Calculated properties

Within DFT-r2SCAN, the 197Au Mössbauer spectrum of Eu3Au2 [R-3] is found to have an Au quadrupole splitting of -1.32 mm/s, an EFG Vzz (Au) of -11.4 ×10²¹ V/m² and an electric field gradient asymmetry η at the gold nucleus of 0.73.
Within r2SCAN + spin-orbit coupling, AgBSe2 [P-1] (remark: The undoped crystal's own electrons and holes change the coefficient by 10 μV/K or more up to 10¹⁸ per cm³ at 900 K, and the second set's often at heavier doping and lower temperature too. Those values hang on the gap, and on giving electrons and holes the same relaxation time. r2SCAN usually makes a gap too narrow. HSE06 gives these bands a gap of 1.67 eV) is found to have a Seebeck coeff. (intrinsic, 2nd most conductive direction, 600 K) of 93 uV/K.
Zn₁₂Pd₃Mn [P4/mmm, No. 123] was studied in r2SCAN + spin-orbit coupling, where its magneto-crystalline anisotropy energy density K_MCA equals 0.062 MJ/m³ and its magnetocrystalline anisotropy energy equals 0.086 meV per magnetic atom.
Within GW (G0W0@r2SCAN), ThNF [R3̄m, No. 166] is found to have a theoretical lowest direct bandgap of 3.57 eV, a theoretical band gap including spin-orbit coupling of 3.55 eV and a theoretical direct band gap with SOC of 3.55 eV. In the lab, it shows a band gap of 3.0 eV (approximate experimental value).
Within DFT-HSE06, the point defect O_Bi in BiCa₂F [P2₁/c, No. 14] is found to have a (+1/0) charge transition level above the VBM of 1.09 eV, a donor ionization energy (+1/0) of 0.47 eV, an acceptor ionization energy (0/-1) of 1.12 eV and a (0/-1) charge transition level below the CBM of 0.44 eV.
Within r2SCAN with HSE06 band edges, the point defect Ba_Ca in CaBa₂TeO₆ [Fm3̄m, No. 225] (remark: further charges may be stable) is found to have a ZPL energy for electron capture by the +1 charge state of 4.52 eV, an E_rel (e⁻ capture at q = +1) of 1.52 eV, a mean phonon energy of the q → q − 1 electron-capture transition with q = +1 of 55 meV, a lower-bound estimate of the Huang–Rhys parameter S for electron trapping in charge state +1 of 27.8, a classical electron capture barrier for charge state +1 of 1.48 eV and a peak photon energy emitted if electron capture by the +1 charge state is radiative of 3.00 eV.
R-3m Ba3As2O8(0001) on I-42d SiO2(101) was studied in r2SCAN+rVV10, where its separation work equals 0.14 J/m², its shortest interatomic distance across the interface equals 2.87 Å and its interfacial dipole energy equals 0.03 eV.
The point defect N_O in CaGeO₃ wollastonite [P1̄, No. 2] (crystallographic site 2i, (x, y, z) = (0.26, 0.32, 0.27)) was studied in r2SCAN with HSE06 band edges, where its unpaired-spin count for q = +1 equals 0.00.
Within r2SCAN + spin-orbit coupling, NaCrTiS4 [Cm] is found to have an orbital magnetic moment of chromium with spins along the b axis of -0.014 Bohr magnetons and a chromium orbital moment m_orb for the [1 0 −0.44] spin direction of -0.017 Bohr magnetons.
Within r2SCAN+rVV10 with HSE06 band edges, a film of TeO₂ (110) on SrGeO₃ (101̄) is found to have a valence band step from the substrate to the film of 1.19 eV and a conduction band step from the substrate to the film of 0.05 eV.
The point defect Fe_Hf in amorphous hafnium-oxygen (33.3 at.% Hf and 66.7 at.% O) (mean across sites) was studied in DFT-HSE06 (remark: this method failed its lab check; a learned potential made the glass; often metastable), where its (-2/-3) charge transition level above the VBM equals 5.54 eV and its (-2/-3) charge transition level below the CBM equals 0.08 eV.
Within HSE06 + spin-orbit coupling, CB electrons in MgO [P6₃/mmc, No. 194] is found to have a S at carrier concentration 1e+18 cm⁻³ and T = 600 K of -474 uV/K, a S at carrier concentration 1e+19 cm⁻³ and T = 600 K of -279 uV/K and a S at carrier concentration 1e+20 cm⁻³ and T = 600 K of -109 uV/K.
Within HSE06 + spin-orbit coupling, the junction between InP₁₋ₓSbₓ (x = 0.6875) and InSb, strained to In₀.₈₁₂₅Ga₀.₁₈₇₅Sb (001) is found to have a conduction band step from the first layer to the second layer of 0.184 eV, a theoretical band gap Eg of the first layer of 0.054 eV and a theoretical band gap Eg of the second layer of 0.100 eV.
Ga₄Fe₃Sc₂ [Fmmm, No. 69] was studied in r2SCAN + spin-orbit coupling, where its orbital magnetic moment of scandium with spins along the b axis equals -0.007 Bohr magnetons.
Within HSE06 + spin-orbit coupling, the junction between In₀.₁₂₅Al₀.₁₂₅Ga₀.₇₅N and GaN, strained to GaN (0001) (remark: this method failed a lab check: barrier for holes) is found to have a valence band step from the second layer to the first layer of 0.026 eV.
P-type carriers in NbBiBaO₆ [P3̄1c, No. 163] was studied in HSE06 + spin-orbit coupling (remark: The holes are so heavy that they may hop rather than move in bands, which the calculation assumes), where its S at carrier concentration 1e+18 cm⁻³ and T = 600 K equals 883 uV/K, its S at carrier concentration 1e+19 cm⁻³ and T = 600 K equals 685 uV/K, its S at carrier concentration 1e+20 cm⁻³ and T = 600 K equals 487 uV/K and its S at carrier concentration 1e+21 cm⁻³ and T = 600 K equals 291 uV/K.
Within DFT-HSE06, Ce₂H₄Se [R3̄m, No. 166] is found to have a theoretical lowest direct bandgap of 2.78 eV.
CdAg₂GeS₄ [I4̄2m, No. 121] was studied in GW (G0W0@r2SCAN), where its theoretical lowest direct bandgap equals 1.89 eV, its theoretical band gap including spin-orbit coupling equals 1.86 eV and its theoretical direct band gap with SOC equals 1.86 eV. When CdAg2GeS4 (orthorhombic, Pna2_1, Pna21) is measured, the band gap is 2.32 eV. When CdAg2GeS4 (Pna21) is measured, the band gap is 2.32 eV (UV/vis/NIR diffuse reflectance).
PbSb₂Te₄ [R3̄m, No. 166] was studied in r2SCAN + spin-orbit coupling (remark: The undoped crystal's own electrons and holes change the coefficient by 10 μV/K or more up to 10¹⁸ per cm³ at 300 K, up to 10¹⁹ at 600 K and up to 10²⁰ at 900 K, and the second set's often at heavier doping and lower temperature too. Those values hang on the gap, and on giving electrons and holes the same relaxation time. r2SCAN can close a real gap. HSE06 gives these bands a gap of 0.12 eV), where its Seebeck coefficient α at 600 K without doping equals 10 uV/K and its Seebeck coefficient α at 900 K without doping equals 13 uV/K.
Within DFT-r2SCAN, a neutral Sn vacancy in Sr3Al2Sn2 [Immm] (Sn-rich) (remark: ends as Al on Sn's site, 4.7 Å from a vacancy of Al) is found to have a formation energy of 2.53 eV.
Ga₂Co₂Sr [Fddd, No. 70] was studied in r2SCAN + spin-orbit coupling, where its magneto-crystalline anisotropy energy density K_MCA equals 0.034 MJ/m³ and its magnetocrystalline anisotropy energy equals 0.0099 meV per magnetic atom.
spinel Sc₂MnSe₄ was studied in r2SCAN + spin-orbit coupling, where its Mn orbital moment for magnetization along [011] equals 0.011 Bohr magnetons and its Mn orbital moment for magnetization along [0 1 1̄] equals 0.011 Bohr magnetons.
Within DFT-r2SCAN, FeSi₂ [P4/mmm, No. 123] is found to have a lowest plasmon frequency of 21.40 eV and a spectral extent of optical hyperbolicity of 0.00 eV.
GaInAuCa [Cmc2₁, No. 36] was studied in DFT-r2SCAN, where its modulus of the gold nuclear quadrupole coupling e²Qq/h equals 110 MHz and its highest-frequency Au NQR line equals 56.0 MHz.
Within r2SCAN + spin-orbit coupling, CB electrons in YTe₂ [P4/nmm, No. 129] (remark: The undoped crystal's own electrons and holes change the coefficient by 10 μV/K or more up to 10²¹ per cm³ at 300 K, up to 10²¹ at 600 K and up to 10²¹ at 900 K, and the second set's often at heavier doping and lower temperature too. Those values, of which some even have their sign reversed, hang on the overlap, and on giving electrons and holes the same relaxation time. r2SCAN can close a real gap) is found to have a S at carrier concentration 1e+18 cm⁻³ and T = 600 K of 2 uV/K, a S at carrier concentration 1e+19 cm⁻³ and T = 600 K of 2 uV/K and a S at carrier concentration 1e+20 cm⁻³ and T = 600 K of 2 uV/K.
Nb on Hf's site in Ba2Hf3O8 [C2/m] (site 4h at 0 0.26 0.5, in the growth that favours it most) was studied in r2SCAN with HSE06 band edges, where its formation energy at the VBM for charge state +1 equals -3.68 eV, its formation energy at the VBM for charge state 0 equals 0.36 eV, its formation energy at the VBM for charge state -1 equals 5.14 eV, its formation energy at the VBM for charge state -2 equals 10.52 eV and its formation energy at the VBM for charge state -3 equals 16.43 eV.
Within r2SCAN+rVV10, Zn₂TeSe [P3m1, No. 156] is found to have a Zn RMS displacement per axis at 298 K of 0.120 Å, a Te RMS displacement per axis at 298 K of 0.107 Å and a Se RMS displacement per axis at 298 K of 0.102 Å.
Within HSE06 + spin-orbit coupling, the junction between AlₓGa₁₋ₓN (x = 0.25) and InₓAl₁₋ₓN (x = 0.1875), strained to ZnO (0001) (remark: the electron barrier from the first layer into the second missed its lab check) is found to have a conduction band step from the first layer to the second layer of 0.080 eV.
Within r2SCAN+rVV10, Ce₅Sb₃ [P6₃/mcm, No. 193] is found to have an electron population outside the atomic regions per formula unit of 0.21.
Within HSE06 + spin-orbit coupling, the junction between InP₁₋ₓSbₓ (x = 0.3125) and AlSb, strained to GaSb (001) is found to have a conduction band step from the first layer to the second layer of 0.962 eV, a valence band step from the second layer to the first layer of -0.079 eV and a theoretical band gap Eg of the first layer of 0.573 eV.
Within DFT-r2SCAN, the 197Au Mössbauer spectrum of Ni2AuZn4 [I4/mmm] is found to have an Au quadrupole splitting of 2.07 mm/s, an EFG Vzz (Au) of 19.6 ×10²¹ V/m² and an electric field gradient asymmetry η at the gold nucleus of 0.00.
Al₂MnSe₃S [P1, No. 1] was studied in DFT-r2SCAN, where its Mn RMS displacement per axis at 298 K equals 0.118 Å, its Al RMS displacement per axis at 298 K equals 0.103 Å, its Se RMS displacement per axis at 298 K equals 0.106 Å and its S RMS displacement per axis at 298 K equals 0.107 Å.